Calculated properties

Formula  Space group  Case  lab value  Theory  Computed energy gap [eV]
MnPtAgPb  F-43m  -  -  DFT (LDA)  0.00
cubic antiperovskite Ca$_{3}$NP  -  -  -  GW (G0W0@PBE)  1.81
Ca$_{3}$BiTaO$_{7}$  I4mm  -  -  vdW-DF-C09  0.00
Zr$_{4}$AlN$_{3}$  P6$_{3}$/mmc  at p = 5 GPa  -  DFT (LDA)  0.00
InCu$_{3}$O$_{2}$  P2  +3.6% equibiaxial strain in (001)  -  B3LYP  1.05
B$_{2}$PN  P$\bar{4}$m2  lattice fixed to that of B$_{2}$AsN  -  WC  0.51
MgZn$_{2}$O$_{3}$  Imm2  -  MgZn2O3 (alloy, P63mc): band gap 3.99 eV (film, optical transmission)  HSE06@PBE  3.27
ordered Ga$_{0.5}$Al$_{1.5}$BN$_{3}$  P3m1  at p = 8 GPa  -  HSE06@PBE  5.17
PbSrSn$_{2}$O$_{6}$  P4/mmm  -  -  PBE0@PBE  3.93
Pd3P2S8  P-3m1  +1.5% uniaxial strain along [1-100]  unstrained Pd3P2S8 (P-3m1): band gap 2.2 eV  HSE06@PBE  2.53
Ti$_{2}$MnFe  P4/mmm  +1.5% equibiaxial strain in (001)  -  DFT (PBE)  0.00
SnS$_{2}$  -  nanosheet, under an in-plane biaxial strain of +1%  -  HSEsol  2.38